Calculated properties

In2ZnGeO6 (space group P-6m2) by PBEsol -> V/N 12 Å3/atom
Ga4PAs3 (space group P3m1) by GFN1-xTB (tight binding) -> V/N 24 Å3/atom
IrPtSi2 (space group Pmn21) by PET-OMat-S (machine-learned potential) -> V/N 15 Å3/atom
AlInO3 (space group Pm-3m) by PBE -> V/N 10 Å3/atom
ordered Sn0.25Ge0.5625Si0.1875 (space group P3m1), +3% uniaxial strain parallel to [0001] by PBEsol -> V/N 26 Å3/atom
MgScGaSnN4 (space group Pm) by LDA -> V/N 13 Å3/atom
Ga2SiO5 (space group Pnma), -3% (010) biaxial strain by PBE -> V/N 11 Å3/atom
Ge5SiC2 (space group R3m), -2% biaxial strain in the (0001) plane by PET-MAD-S 1.6 (machine-learned potential) -> V/N 16 Å3/atom
ordered W0.5Mo0.5O3 (space group P4mm), at 3 GPa by PBEsol -> V/N 14 Å3/atom
ordered Al0.5In1.5O3 (space group Cm) by MACE-MPA-0 (machine-learned potential) -> V/N 13 Å3/atom
Zn3HgCdS5 (space group R3m) by PBEsol -> V/N 21 Å3/atom
cubic Laves phase Al2Lu (space group Fd-3m) by MACE-MPA-0 (machine-learned potential) -> V/N 19 Å3/atom
In6P3As2Sb (space group P3m1), -1.5% (0001) biaxial strain by MACE-MPA-0+D3(BJ) (machine-learned potential) -> V/N 28 Å3/atom
BaCaHf2O6 (space group Pmm2) by PBE -> V/N 14 Å3/atom
InNi2Sb (space group Immm), at 6 GPa by RPBE -> V/N 16 Å3/atom
zinc-blende ZnS (space group F-43m), +2% biaxial strain in the (111) plane by WC -> V/N 20 Å3/atom [experiment: unstrained ZnS (F-43m): volume 20.51 Å³/atom (diffraction)]
Sn2KRbO3 (space group R-3m) by SevenNet-0+D3(BJ) (machine-learned potential) -> V/N 22 Å3/atom
ordered Sn0.5Si4.5C (space group Cm) by GFN1-xTB (tight binding) -> V/N 18 Å3/atom
TiSn2Si3O12 (space group P2) by PBEsol -> V/N 15 Å3/atom
Zn5CdO6 (space group P31m) by PBE -> V/N 13 Å3/atom
PdPt3GeSi3 (space group Pm) by PBE -> V/N 16 Å3/atom
Nb3Au2S6Te (space group P-62m) by WC -> V/N 19 Å3/atom
NiPtGeSi (space group Pmn21) by PET-OMat-S (machine-learned potential) -> V/N 15 Å3/atom
Cd2MgSeTe2 (space group P3m1) by PET-OMat-S+D3(BJ) (machine-learned potential) -> V/N 32 Å3/atom
Mg2C2O3Te3 (space group C2) by PBE -> V/N 24 Å3/atom
Ge2SiN4 (space group P21/m) by SevenNet-l3i5 (machine-learned potential) -> V/N 12 Å3/atom
Sn2GeSTe2 (space group P3m1) by PBEsol -> V/N 27 Å3/atom
InGaSeTe (space group P-6m2), +2.4% uniaxial strain along [11-20] by PBE+D3 -> V/N 31 Å3/atom
Nb2O5 (niobium(V) oxide) (space group Pbam) by SevenNet-0 (machine-learned potential) -> V/N 19 Å3/atom [experiment: Nb2O5 (C2/c): volume 11.91 Å³/atom (diffraction)]
GaAl2P3 (space group Cm) by PBEsol -> V/N 20 Å3/atom
BiCd2AsS6 (space group P312) by PBE -> V/N 26 Å3/atom
ScTaO4 (scandium tantalate) (space group Cmc21) by SevenNet-l3i5 (machine-learned potential) -> V/N 13 Å3/atom